| Compound | Space group | Method | Atomic volume [Å³/atom] | measured |
|---|---|---|---|---|
| zirconium oxide | P4_2/nmc, tetragonal | vdW-DF | 12.0 | volume = 11.16 Å³/atom (diffraction) |
| HfSnO4 | Pnc2 | r²SCAN | 12.0 | - |
| LuBiV2O8 | I-4 | PBE | 12.3 | - |
| PdCo | R-3m, rhombohedral | PBEsol | 12.7 | - |
| LiNa2Te3 | Cmcm, orthorhombic | PBEsol | 29.2 | - |
| BiSbI6 | P312 | LDA | 38.7 | - |
| TiNbO4 | Cmmm | PBEsol | 11.0 | - |
| ordered In0.25Al0.75As | Cm, monoclinic | PBEsol | 24.1 | - |
| Ni6CuIn2Au3 | Pmm2 | PET-OMat-S (machine-learned potential) | 16.1 | - |
| Sn3Zr2HfN8 | C2/m, monoclinic | PBEsol | 13.3 | - |
| Ni3CoRh | Imm2, orthorhombic | MACE-MPA-0 (machine-learned potential) | 11.8 | - |
| ordered GaP0.25Sb0.75 | Amm2, orthorhombic | MACE-MPA-0 (machine-learned potential) | 27.5 | - |